Simulation summary

When In₄P₃As (No. 166) (-1.6% equibiaxial strain in (101̄0)) is calculated with r²SCAN, the DOS within ~0.2 eV of EF is 0.447 states/eV per atom. We ran r²SCAN on RhCo (Pm-3m) and found that its DOS within ~0.2 eV of EF is 0.665 states/eV per atom, its average Fermi velocity is 5.142 10⁵ m/s, its spin polarization near EF is -75.18 %, its highest spin moment of any atom is 2.279 μ_B and its relative energy vs. the P3̄m1 polymorph is -71.14 meV atom⁻¹. We ran GGA-PBEsol on NiIn₄AuSn₄ (No. 5) (remark: doubtful) and found that its DOS within ~0.2 eV of EF is 0.263 states/eV per atom. We ran GGA-PBE on PtCu3 (Pm-3m) and found that its DOS within ~0.2 eV of EF is 0.442 states/eV per atom, its GH is 55.58 GPa, its polycrystalline Young's modulus (Hill) is 150.2 GPa, its elastic stiffness coefficient c11 is 209.0 GPa, its elastic stiffness coefficient c12 is 148.0 GPa and its elastic stiffness coefficient c44 is 83.07 GPa. We ran GGA-PBEsol on AgAl₃ (No. 166) (in the NiAl₃ lattice) (remark: doubtful) and found that its DOS within ~0.2 eV of EF is 0.399 states/eV per atom. Experimentally, Ni3Al (Pm-3m) has an ordered moment of 0.075 μB (cubic Cu3Au type (L1_2), for Ni, magnetisation). We ran GGA-PBEsol on gamma′-Ni3Al (Pm-3m) and found that its DOS within ~0.2 eV of EF is 0.900 states/eV per atom, its average Fermi velocity is 2.382 10⁵ m/s, its spin polarization near EF is -38.16 % and its highest spin moment of any atom is 0.259 μ_B. We ran AM05 on CaCd₂ (No. 139) and found that its DOS within ~0.2 eV of EF is 0.416 states/eV per atom and its average Fermi velocity is 7.970 10⁵ m/s. When PbGe (P63mc) (+1.5% biaxial strain in the (11-20) plane, other dimensions held) is calculated with LDA (VWN), the DOS within ~0.2 eV of EF is 0.207 states/eV per atom and the average Fermi velocity is 4.837 10⁵ m/s. When AuAlO₂ (No. 156) is calculated with MS2 (remark: doubtful), the DOS within ~0.2 eV of EF is 0.490 states/eV per atom. We ran WC on NbVN₂ (No. 25) (+0.8% equibiaxial strain in (001)) and found that its DOS within ~0.2 eV of EF is 0.134 states/eV per atom. When MnFe₃ (No. 123) is calculated with GGA-PBEsol, the DOS within ~0.2 eV of EF is 1.028 states/eV per atom, the average Fermi velocity is 2.501 10⁵ m/s, the spin polarization near EF is 41.96 % and the highest spin moment of any atom is 2.263 μ_B. We ran GFN1-xTB (tight binding) on SnSi3C2Ge2 (Cm) (-1% uniaxial strain along [100]) and found that its DOS within ~0.2 eV of EF is 0.047 states/eV per atom. When PdSi (No. 221) (at p = 1.5 GPa) is calculated with GGA-PBE, the DOS within ~0.2 eV of EF is 0.335 states/eV per atom and the average Fermi velocity is 9.381 10⁵ m/s. When Fe₃Co₂Pt (No. 164) (in the Fe₃Co₂Ni lattice) is calculated with vdW-DF2, the DOS within ~0.2 eV of EF is 1.036 states/eV per atom, the spin polarization near EF is -75.54 % and the highest spin moment of any atom is 2.748 μ_B. We ran WC on ZrS₂ (No. 225) (remark: doubtful) and found that its DOS within ~0.2 eV of EF is 0.193 states/eV per atom. We ran r²SCAN on ErNi₄Au (No. 216) and found that its DOS within ~0.2 eV of EF is 1.560 states/eV per atom, its spin polarization near EF is -81.94 % and its highest spin moment of any atom is 2.766 μ_B. When AlBAs₂ (No. 164) is calculated with LDA, the DOS within ~0.2 eV of EF is 0.328 states/eV per atom. When MoVS₄ (No. 187) (+1% [11̄00] uniaxial strain) is calculated with rev-vdW-DF2, the DOS within ~0.2 eV of EF is 0.338 states/eV per atom, the spin polarization near EF is -35.43 %, the highest spin moment of any atom is 0.665 μ_B, the energy relative to the unstrained structure is 0.907 meV atom⁻¹ and the uniaxial stress (+ tensile, − compressive) is 1.808 GPa. When RuPdZnPb (No. 99) (+0.8% equibiaxial strain in (001)) is calculated with r²SCAN+rVV10, the DOS within ~0.2 eV of EF is 0.403 states/eV per atom, the average Fermi velocity is 5.077 10⁵ m/s, the energy relative to the unstrained structure is 1.445 meV atom⁻¹ and the direction-averaged in-plane stress σip (positive for tension) is 1.741 GPa. When 3R-CaSi₂ (No. 166) (-1.2% equibiaxial strain in (0001)) is calculated with PW91, the DOS within ~0.2 eV of EF is 0.222 states/eV per atom and the average Fermi velocity is 4.047 10⁵ m/s. We ran LDA on fluorite-type ScH₂ (No. 225) (+3% equibiaxial strain in (001)) and found that its DOS within ~0.2 eV of EF is 0.241 states/eV per atom, its average Fermi velocity is 5.501 10⁵ m/s, its energy relative to the unstrained structure is 7.783 meV atom⁻¹ and its direction-averaged in-plane stress σip (positive for tension) is 5.400 GPa. When Zn₂Cd₂O₃S (No. 123) is calculated with optB88-vdW (remark: doubtful), the DOS within ~0.2 eV of EF is 0.108 states/eV per atom. We ran GGA-PBEsol on GaH₂F (No. 123) and found that its DOS within ~0.2 eV of EF is 0.061 states/eV per atom. When YNi₂Si₂ (No. 139) is calculated with r²SCAN+rVV10, the DOS within ~0.2 eV of EF is 0.583 states/eV per atom. When Ba₃Al₃SiGe₂ (No. 155) is calculated with GGA-PBE, the DOS within ~0.2 eV of EF is 0.553 states/eV per atom. When RuNiGe2 (P4/mmm) (+5.4% shear strain between [110] and [001]) is calculated with GGA-PBE, the DOS within ~0.2 eV of EF is 0.541 states/eV per atom, the average Fermi velocity is 3.970 10⁵ m/s, the energy relative to the unstrained structure is 3.717 meV atom⁻¹ and the shear stress is 1.767 GPa. When AuInSe₂ (No. 156) is calculated with GGA-PBEsol, the DOS within ~0.2 eV of EF is 0.192 states/eV per atom and the average Fermi velocity is 3.071 10⁵ m/s. When TiIn (No. 221) is calculated with r²SCAN (remark: doubtful), the DOS within ~0.2 eV of EF is 1.037 states/eV per atom and the highest spin moment of any atom is 0.380 μ_B. When Ni₂CuAl₃ (No. 6) (+1.5% equibiaxial strain in (100)) is calculated with GGA-PBEsol, the DOS within ~0.2 eV of EF is 0.405 states/eV per atom, the energy relative to the unstrained structure is 2.652 meV atom⁻¹ and the direction-averaged in-plane stress σip (positive for tension) is 2.322 GPa. We ran vdW-DF-cx on CuSnO₃ (No. 155) (remark: doubtful: the run may have ended in a false, metastable or unconverged electronic or spin state) and found that its DOS within ~0.2 eV of EF is 0.779 states/eV per atom and its highest spin moment of any atom is 0.003 μ_B. We ran GGA-PBE on PdRu₃Si₂ (No. 164) (at p = 3 GPa) and found that its DOS within ~0.2 eV of EF is 0.652 states/eV per atom. When LiRhAl₂ (No. 225) (in the LiRhGa₂ lattice) is calculated with rSCAN, the DOS within ~0.2 eV of EF is 0.352 states/eV per atom and the average Fermi velocity is 8.503 10⁵ m/s.